DFT results

formula & space group & method & result & experiment \\
\hline
SbSeI & P3m1 & r2SCAN+rVV10 & enthalpy of formation -0.32 eV per atom & SbSeI (Pnma): formation enthalpy -77.31 kJ/mol, or -0.2671 eV/atom (powder, 298 K, electromotive force) \\
rhombohedral La2PI & R-3m & DFT-r2SCAN & electrical resistivity due to phonon scattering at 300 K in the direction of highest conductivity, calculated with r²SCAN 30.27 μΩ-cm; resistivity ratio of the least conductive to the most conductive direction at the r2SCAN level 9.68; phonon contribution to the resistivity at 77 K (Ziman formula, r2SCAN meta-GGA) 8.51 μΩ-cm; temperature coefficient of the phonon-limited resistivity at 300 K in r2SCAN 0.35 % per K; τ_Drude (300 K, r2SCAN) 18.8 fs; intraband plasma energy at the r2SCAN level 2.46 eV & - \\
YAuSe2 & R-3m & r2SCAN+rVV10 & enthalpy of formation -1.26 eV per atom & - \\
tetragonal Rb2PdH4 & I4/mmm & the Bethe-Salpeter equation (on r2SCAN's bands) & BSE binding energy of the lowest singlet exciton 1.579 eV; energy of the first bright exciton relative to the lowest singlet exciton 397 meV; total oscillator strength density of the lowest-lying bright exciton 1.57 per nm³; first bright exciton's oscillator strength in its most strongly absorbed polarisation 4.7 per nm³; ΔEST 529.7 meV & - \\